Simulation summary

SnS2 (Fd-3m) was studied in rev-vdW-DF2, where its volume equals 23 Å³ per atom. WS$_{3}$ (tungsten(VI) sulfide) (P4/ncc) was studied in DFT (LDA), where its volume equals 23 Å³ per atom. KPbSb (P6$_{3}$mc) was studied in LAK, where its volume equals 40 Å³ per atom. K$_{2}$CaZnSTe$_{2}$ (Cm) was studied in PET-OMat-S (machine-learned potential), where its volume equals 35 Å³ per atom. Within hybrid DFT (HSE06), Au$_{2}$CuAg$_{2}$Sn (R3m) (remark: doubtful: this method may have relaxed the cell to another structure than the given one) is found to have a volume of 19 Å³ per atom. ScPdNiIn (F$\bar{4}$3m) was studied in optPBE-vdW, where its volume equals 17 Å³ per atom. Within DFT (LDA), LaPt$_{2}$Zn$_{3}$ (P6/mmm) is found to have a volume of 17 Å³ per atom. In the lab, TiMnO3 (R-3) shows a volume of 10.89 Å³/atom (diffraction). Within DFT-PBEsol, pyrophanite (TiMnO$_{3}$) (R$\bar{3}$) (remark: not the ground state) is found to have a volume of 11 Å³ per atom. NaLi$_{2}$As (Fm$\bar{3}$m) was studied in mBEEF, where its volume equals 16 Å³ per atom. Within mBEEF, LiPbN (P6$_{3}$mc) is found to have a volume of 17 Å³ per atom. CH$_{4}$ (methane) (C2/c) was studied in CHGNet 0.3.0+D3(BJ) (machine-learned potential), where its volume equals 8 Å³ per atom. chalcopyrite cadmium silicon diarsenide was studied in SCAN+rVV10, where its volume equals 24 Å³ per atom.